{"compound": "AgPb2Nb3O10", "space_group": "I41/amd", "method": "DFT-HSE06", "calculated band gap [eV]": 2.85}
{"compound": "Zr3O", "space_group": "R32", "method": "DFT-r2SCAN", "calculated density [g/cm3]": 6.69, "E_hull (compound itself excluded from the hull) [meV/atom]": -12, "crystal binding energy relative to isolated atoms [eV/atom]": 6.50, "D(EF) [per eV per atom]": 0.37}
{"compound": "ordered InSb0.125As0.875", "space_group": "F-43m", "system": "(110) surface", "method": "HSE06, as a correction to r2SCAN+rVV10", "ionization energy (HSE06) [eV]": 5.08, "HSE06 electron affinity of the most stable surface [eV]": 4.70}
{"compound": "Mg3Ga2SnO8", "space_group": "P2/m", "system": "(001) surface", "method": "DFT-r2SCAN", "ionization potential [eV]": 7.25}
{"compound": "NaGa3Ge", "space_group": "P4/mmm", "method": "DFT-r2SCAN", "magnetic moment per atom [μ_B/atom]": 0.00}
{"compound": "MoB2O6", "space_group": "C2", "method": "DFT-r2SCAN", "calculated band gap [eV]": 2.14}
{"compound": "NiP", "space_group": "Pbca", "observed": "volume = 12.72 Å³/atom (diffraction)", "method": "DFT-r2SCAN", "mean atomic volume [Å³/atom]": 12.5}
{"compound": "Mg2CdS3", "space_group": "Cmc2_1", "system": "(100) surface", "method": "r2SCAN+rVV10", "E_surf [J/m^2]": 0.66}
{"compound": "Li3Ta8Os3Ir5Sn5Ge3", "space_group": "Pmm2", "method": "DFT-r2SCAN", "ion-clamped dielectric constant (r²SCAN)": 17.73}
{"compound": "KLiBaCaH6", "space_group": "F-43m", "method": "an estimate of Ce³⁺'s light (PBEsol ΔSCF and a learned potential's force constants)", "remark": "in a strongly distorted host", "predicted Stokes shift ΔS of the Ce³⁺ activator [eV]": 0.66, "est. emission FWHM per band (Ce³⁺ doublet, 300 K) [meV]": 413}
{"compound": "Ag2BeSiSe4", "space_group": "Pc", "system": "carriers: holes", "method": "HSE06 with spin-orbit coupling where it matters, averaged at 300 K, over all directions", "HSE06 mean hole effective mass mh* [mₑ]": 0.64}
{"compound": "Al2SnO4", "space_group": "Ama2", "system": "(100) surface", "method": "DFT-r2SCAN", "ionization potential [eV]": 6.73}
{"compound": "Cr2GeO6", "space_group": "P4_2/mnm", "method": "DFT-r2SCAN", "mean atomic volume [Å³/atom]": 9.4}
{"compound": "HfPt6Ag", "space_group": "P4/mmm", "method": "DFT-r2SCAN", "remark": "+0.43 eV on another face", "E_ads(H) − E_ads(OH) (r²SCAN) [eV]": -0.46}
{"compound": "Ca7N10", "space_group": "C2/m", "method": "DFT-r2SCAN", "calculated density [g/cm3]": 2.72, "E_hull (compound itself excluded from the hull) [meV/atom]": 25, "crystal binding energy relative to isolated atoms [eV/atom]": 4.40}
{"compound": "ZnGaPS", "space_group": "Pmm2", "method": "DFT-r2SCAN", "calculated band gap [eV]": 2.09}
{"compound": "Ag2Nb2WO8F2", "space_group": "Pc", "system": "(100) surface", "method": "DFT-r2SCAN", "semilocal IP [eV]": 8.44, "semi-local DFT electron affinity (EA) [eV]": 6.63}
{"compound": "WCo5", "space_group": "P63/mmc", "method": "DFT-r2SCAN", "calculated density [g/cm3]": 11.85, "E_hull (compound itself excluded from the hull) [meV/atom]": 157, "crystal binding energy relative to isolated atoms [eV/atom]": 5.11, "D(EF) [per eV per atom]": 0.75}
{"compound": "In2GeTe6", "space_group": "C2/c", "method": "r2SCAN+rVV10", "mean atomic volume [Å³/atom]": 37.6}
{"compound": "Cs2PtAu2", "space_group": "Cmce", "system": "(041) surface", "method": "r2SCAN+rVV10", "E_surf [J/m^2]": 0.43}
{"compound": "HfZr2GeO8", "space_group": "I-42m", "method": "DFT-HSE06", "mean atomic volume [Å³/atom]": 10.9}
{"compound": "BeSi2C3", "space_group": "P6_3/mmc", "method": "DFT-r2SCAN", "bulk elastic modulus [GPa]": 228}
{"compound": "orthorhombic Ba2SiO4", "space_group": "Pnma", "system": "interstitial H (H(i))", "method": "r2SCAN, against HSE06's band edges", "donor level below the CBM [eV]": 2.18, "acceptor energy level EA measured from the top of the valence band [eV]": 4.24, "ionization energy of the deepest defect level, measured from the nearer band edge [eV]": 2.18, "H⁺ interstitial formation energy at the top of the valence band (chemical potential from H2 gas) [eV]": -1.97}
{"compound": "Ac2SbTe", "space_group": "P4/mmm", "method": "r2SCAN+rVV10", "calculated band gap [eV]": 0.00}
{"compound": "Nd2Ni2Sn", "space_group": "Immm", "method": "DFT-r2SCAN", "calculated density [g/cm3]": 8.16, "E_hull (compound itself excluded from the hull) [meV/atom]": 39, "D(EF) [per eV per atom]": 0.65}
{"compound": "TaNb5HgBi", "space_group": "Cmcm", "method": "DFT-r2SCAN", "calculated density [g/cm3]": 10.65, "E_hull (compound itself excluded from the hull) [meV/atom]": 75, "crystal binding energy relative to isolated atoms [eV/atom]": 5.33, "D(EF) [per eV per atom]": 0.83}
{"compound": "Mg10Ni3Pt27", "space_group": "I4/m", "method": "DFT-r2SCAN", "mean atomic volume [Å³/atom]": 14.9}
{"compound": "HfMnSi", "space_group": "P-62m", "method": "DFT-r2SCAN", "magnetic moment per atom [μ_B/atom]": 0.88}
{"compound": "Pd3Pb2Te2", "space_group": "Pmmn", "system": "(001) surface", "method": "r2SCAN+rVV10", "workfunction [eV]": 4.38}
{"compound": "Ba3Ge2Se2", "space_group": "P2/c", "method": "DFT-r2SCAN", "G-modulus [GPa]": 15, "Young's modulus E [GPa]": 40}
{"compound": "NaBiNiTeO6", "space_group": "P2_1", "method": "r2SCANh", "mean atomic volume [Å³/atom]": 11.8}
{"compound": "ordered Mg0.2Cd0.8O", "space_group": "I4/m", "method": "DFT-r2SCAN", "ion-clamped dielectric constant (r²SCAN)": 5.17}